Simulation summary

Task: estimate the HSE06 result for RbLuFeO3 [Cmcm, orthorhombic].
Answer: calculated minimum vertical gap between the valence and conduction bands 2.43 eV

Q: What does r2SCAN give for beta-K2CO3 [C2/c, monoclinic]?
A: The calculated minimum vertical gap between the valence and conduction bands is 4.61 eV.

Task: estimate the HSE06 result for Na3Ba3Bi2As [P-62m].
Answer: calculated minimum vertical gap between the valence and conduction bands 0.89 eV, calculated band gap with SOC 0.59 eV and calculated lowest direct energy gap with spin–orbit effects 0.59 eV

Q: What does HSE06 give for ErY3S6 [R-3] (remark: 4f levels left out)?
A: The calculated minimum vertical gap between the valence and conduction bands is 3.64 eV.

Q: What does HSE06 give for 3R-CuInO2?
A: The calculated minimum vertical gap between the valence and conduction bands is 2.64 eV and the calculated band gap with SOC is 1.68 eV.

Q: What does r2SCAN give for Cu2HfTe2S [C2/m, monoclinic]?
A: The calculated minimum vertical gap between the valence and conduction bands is 0.73 eV and the calculated band gap with SOC is 0.48 eV.

Task: estimate the HSE06 result for Li2CoCrS4 [C2/m, monoclinic].
Answer: calculated minimum vertical gap between the valence and conduction bands 2.01 eV

Q: What does HSE06 give for high-pressure delta-V2O5?
A: The calculated minimum vertical gap between the valence and conduction bands is 2.82 eV and the calculated band gap with SOC is 2.64 eV.
In the lab, V2O5 (Pmmn) shows a smallest direct gap of 2.3 eV (powder, diffuse reflectance) and a band gap of 2.17 eV (n-type, bulk oxide).

Q: What does HSE06 give for Ho4Zr3O12 [P-1, triclinic] (remark: 4f levels left out)?
A: The calculated minimum vertical gap between the valence and conduction bands is 5.99 eV.

Q: What does HSE06 give for RbLaO2 [R-3m]?
A: The calculated minimum vertical gap between the valence and conduction bands is 4.86 eV and the calculated band gap with SOC is 4.78 eV.

Task: estimate the HSE06 result for CaMg2Cl6·12H2O [R-3, rhombohedral].
Answer: calculated minimum vertical gap between the valence and conduction bands 6.78 eV and calculated band gap with SOC 6.76 eV

Task: estimate the HSE06 result for Rb2LiLa(BO3)2 [P21/c, monoclinic].
Answer: calculated minimum vertical gap between the valence and conduction bands 5.82 eV and calculated band gap with SOC 5.82 eV

Q: What does HSE06 give for AgSO4 [I-4]?
A: The calculated minimum vertical gap between the valence and conduction bands is 2.08 eV.

Q: What does HSE06 give for Hg3In4Cl4 [Amm2, orthorhombic]?
A: The calculated minimum vertical gap between the valence and conduction bands is 1.11 eV, the calculated band gap with SOC is 0.83 eV and the calculated lowest direct energy gap with spin–orbit effects is 1.02 eV.

Task: estimate the r2SCAN+rVV10 result for C16H13NO5 [P-1, triclinic].
Answer: calculated minimum vertical gap between the valence and conduction bands 1.71 eV

Q: What does HSE06 give for LiDyO2 [P21/c, monoclinic] (remark: 4f levels left out)?
A: The calculated minimum vertical gap between the valence and conduction bands is 5.61 eV.

Q: What does r2SCAN+U give for TlFeMo2O8 [Pnma, orthorhombic]?
A: The calculated minimum vertical gap between the valence and conduction bands is 2.88 eV and the calculated band gap with SOC is 2.85 eV.

Q: What does HSE06 give for Cs3KPo2O6 [P-3m1, trigonal]?
A: The calculated minimum vertical gap between the valence and conduction bands is 4.47 eV, the calculated band gap with SOC is 4.28 eV and the calculated lowest direct energy gap with spin–orbit effects is 4.29 eV.

Q: What does HSE06 give for PbEuF7 [P21, monoclinic]?
A: The calculated minimum vertical gap between the valence and conduction bands is 5.04 eV.

Q: What does HSE06 give for Rb2Mg2TeO6 [C2/m, monoclinic]?
A: The calculated minimum vertical gap between the valence and conduction bands is 5.10 eV, the calculated band gap with SOC is 4.81 eV and the calculated lowest direct energy gap with spin–orbit effects is 5.10 eV.

Task: estimate the HSE06 result for Rb2K2HgAs2 [R-3m, rhombohedral].
Answer: calculated minimum vertical gap between the valence and conduction bands 1.39 eV, calculated band gap with SOC 1.29 eV and calculated lowest direct energy gap with spin–orbit effects 1.30 eV

Task: estimate the HSE06 result for PbInBrF2 [P21/m, monoclinic].
Answer: calculated minimum vertical gap between the valence and conduction bands 3.34 eV, calculated band gap with SOC 2.96 eV and calculated lowest direct energy gap with spin–orbit effects 3.09 eV

Task: estimate the HSE06 result for C19H15N3OS [P21, monoclinic].
Answer: calculated minimum vertical gap between the valence and conduction bands 3.38 eV and calculated band gap with SOC 3.38 eV

Q: What does HSE06 give for SrCaMg2F8 [I-4, tetragonal]?
A: The calculated minimum vertical gap between the valence and conduction bands is 9.17 eV and the calculated band gap with SOC is 9.15 eV.

Task: estimate the HSE06 result for CaLaAuTe3 [P21/m, monoclinic].
Answer: calculated minimum vertical gap between the valence and conduction bands 0.92 eV, calculated band gap with SOC 0.77 eV and calculated lowest direct energy gap with spin–orbit effects 0.88 eV

Task: estimate the HSE06 result for Th(SO4)(TeO3) [P21/c, monoclinic].
Answer: calculated minimum vertical gap between the valence and conduction bands 5.89 eV, calculated band gap with SOC 5.76 eV and calculated lowest direct energy gap with spin–orbit effects 5.82 eV

Task: estimate the HSE06 result for Rb2Mg(H2P2O7)2·2H2O [P-1, triclinic].
Answer: calculated minimum vertical gap between the valence and conduction bands 7.30 eV and calculated band gap with SOC 7.29 eV

Q: What does HSE06 give for Na2Os2O7 [Imma, orthorhombic]?
A: The calculated minimum vertical gap between the valence and conduction bands is 0.82 eV.

Task: estimate the HSE06 result for CdAu2F8 [P4/mcc, tetragonal].
Answer: calculated minimum vertical gap between the valence and conduction bands 3.95 eV, calculated band gap with SOC 3.87 eV and calculated lowest direct energy gap with spin–orbit effects 3.87 eV

Task: estimate the HSE06 result for Dy3S2Cl5 [Pnma, orthorhombic] (remark: 4f levels left out).
Answer: calculated minimum vertical gap between the valence and conduction bands 4.39 eV

Task: estimate the HSE06 result for FeSb2O6 [P42/mnm, tetragonal].
Answer: calculated minimum vertical gap between the valence and conduction bands 0.33 eV

Q: What does HSE06 give for C8H9CuN5O3S [P-1, triclinic]?
A: The calculated minimum vertical gap between the valence and conduction bands is 2.37 eV.